{"formula": "LiTaIrGa", "sg": "F-43m", "xc": "GGA-PBEsol", "remark": "without LO-TO splitting", "highest optical phonon frequency at Γ [cm^-1]": 434}
{"formula": "delafossite CuFeO2", "sg": "R-3m", "experiment": "highest zone-centre phonon = 692 cm⁻¹ (delafossite 3R rhombohedral, single crystal, 300 K, polarized micro-Raman)", "xc": "HSE06", "remark": "without LO-TO splitting", "highest optical phonon frequency at Γ [cm^-1]": 700}
{"formula": "tetragonal FeRuCuAl₃", "sg": "I4/mmm", "xc": "BEEF-vdW", "heat of formation [eV atom⁻¹]": -0.4}
{"formula": "B2NP", "sg": "P-4m2", "xc": "HSE06", "calculated energy gap [eV]": 2.0}
{"formula": "tetragonal silicon dioxide (SiO₂)", "sg": "I-42d", "case": "under uniaxial strain of +2% in the [110] direction", "experiment": "unstrained SiO2 (P3221): volume = 12.56 Å³/atom (diffraction)", "xc": "HISS", "V/N [A^3/atom]": 16}
{"formula": "orthorhombic WRuIrCu", "sg": "Pmmm", "xc": "r²SCAN", "heat of formation [eV atom⁻¹]": 0.1}
{"formula": "orthorhombic Ta₂WVC₄", "sg": "Cmmm", "xc": "r²SCAN", "heat of formation [eV atom⁻¹]": -0.4}
{"formula": "rhombohedral metallic rhodium (Rh)", "sg": "R-3m", "experiment": "Rh (fcc, Fm-3m): bulk modulus = 276 GPa", "xc": "r²SCAN", "compression modulus [GPa]": 282}
{"formula": "cubic Ba₂TiNbO₆", "sg": "Fm-3m", "case": "6 GPa", "xc": "r²SCAN", "electron-phonon mass enhancement parameter λ": 0.178, "electron mean free path (EMFP) at room temperature [nm]": 14.48}
{"formula": "orthorhombic ordered Cd₀.₅Zn₀.₅S₀.₅Se₀.₅", "sg": "Pmm2", "case": "+1.2% (001) biaxial strain", "xc": "optPBE-vdW", "strain energy per atom [meV/atom]": 1.032, "mean biaxial stress (tension positive) [GPa]": 0.633}
{"formula": "Ti6Zn2AlIn3", "sg": "I4mm", "xc": "r²SCAN", "V/N [A^3/atom]": 17}
{"formula": "Ti3Te2Se", "sg": "R32", "xc": "r²SCAN", "lowest zone-center optical phonon frequency (negative if imaginary) [cm^-1]": 126.5}